Calculations on a (110) slab of Y5Pd4Ga [P4/mmm] (9.8 Å film) with DFT-r2SCAN yield a work function Φ of 3.3 eV.
Calculations on PdCuBr6 [C2/m] with rVV10 yield a ΔEf of -0.5 eV atom⁻¹.
With r²SCAN+rVV10, we obtain for a Ga_Ag (q = 0) center in Sc2AgGa [Fm-3m] (32-atom cell, from the pure elements) an E_f of -0.6 eV.
With DFT-r2SCAN, we obtain for Sr3Bi2 (tristrontium dibismuthide) [P-3m1] a lattice parameter a of 5.634 angstrom and a c of 7.439 angstrom.
Calculations on Mg2CdZnS4 [P3m1] with optB88-vdW yield a computed widest DOS gap near the Fermi level EF of 1.652 eV and a computed HOMO-LUMO energy gap ΔEHL of 1.652 eV.
With WC, we obtain for L12 AuCu3 a density of electronic states g(E) within roughly 0.4 eV on either side of the Fermi level of 0.283 states/eV per atom.
With DFT-PBEsol, we obtain for a Sn_In center in In2AlN2As [Imm2] (1 in 10) a density of electronic states g(E) within roughly 0.4 eV on either side of the Fermi level of 0.109 states/eV per atom.
Calculations on a (11-20) slab of rhombohedral diindium trioxide (5.5 Å film) with PBEsol+D3 yield a valence band maximum below the vacuum level of 6.3 eV. As measured, In2O3 (Ia-3) has an ionisation energy of 8.15 eV.
Calculations on CaPtAl [P-62m] with PET-OMat-S (machine-learned potential) yield a ΔEf of -0.9 eV atom⁻¹.
With PET-MAD-S 1.6 (machine-learned potential), we obtain for AgGaTe2 [P-4m2] a mean atomic volume of 31 A^3/atom. Measurements on AgGaTe2 (I-42d) find a volume of 29.51 Å³/atom (diffraction).
With DFT-HSE06, we obtain for CdSnWO6 [P42nm] a computed Eg (direct) of 3.684 eV.
Calculations on the (010) surface of InGaNAs [Cm] (3.7 Å film) with DFT-r2SCAN yield a surface energy σ of 0.2 J/m².
With HISS, we obtain for a sheet of MgMn2Cl6 [C2/m] (2 layers) (remark: not the ground state) a valence band maximum below the vacuum level of 8.5 eV.
Calculations on a (11-20) slab of FeCo3Pd2 [P3m1] (6.5 Å film) with DFT-PBEsol yield a density of electronic states g(E) within roughly 0.2 eV on either side of the Fermi level of 1.070 states/eV per atom, a spin polarization around the Fermi energy of -64.33 % and a largest on-site spin moment of 2.991 μ_B.
Calculations on RbK2Ag3Sb2 [R-3m] with DFT-HSE06 yield a computed widest DOS gap near the Fermi level EF of 1.747 eV and a computed HOMO-LUMO energy gap ΔEHL of 1.747 eV.
Calculations on a Sc_Mg center in MgMoN2 [P63/mmc] (12.5% Sc) with DFT-r2SCAN yield a lattice parameter a of 2.931 angstrom, a c of 10.51 angstrom, a mean distance between the dopant and its 6 nearest neighbours of 2.169 angstrom and a ΔV_atom/V_atom of 1.330 %.
With WC, we obtain for NbMo [Pm-3m] (remark: doubtful: it includes the strain energy of another functional's geometry) a ΔEf of -0.1 eV atom⁻¹.
Calculations on a (10-10) slab of PbCdSe2 [P63mc] (3.7 Å film) with HSE06@PBE yield an E_vac − E_CBM of 3.6 eV.
With MACE-MPA-0 (machine-learned potential), we obtain for a (100) slab of VRh2Ga [I4/mmm] (7.8 Å film) a surface energy σ of 1.9 J/m².
With DFT-r2SCAN, we obtain for a (110) slab of Co2Cu5 [I4/mmm] (8.8 Å film) a density of electronic states g(E) within roughly 0.2 eV on either side of the Fermi level of 0.502 states/eV per atom, a spin polarization around the Fermi energy of -39.41 % and a largest on-site spin moment of 2.012 μ_B.
With DFT-r2SCAN, we obtain for a (100) slab of In4GaP5 [I-4m2] (8.2 Å film) an E_vac − E_CBM of 3.9 eV.
With PET-MAD-S 1.6 (machine-learned potential), we obtain for a V_As (q = 0) center (site 2 of 2) in Ca3YHf2As6 [C2/m] (36-atom cell, from the pure elements) an E_f of 2.1 eV.
With DFT (LDA), we obtain for a (110) slab of MgPdAuZn [F-43m] (8.8 Å film) a work function Φ of 4.6 eV.
With r²SCAN+D3(BJ), we obtain for a sheet of Ni2TeSe3 [R-3m] (1 layer) an energy of cleavage of 0.5 J/m².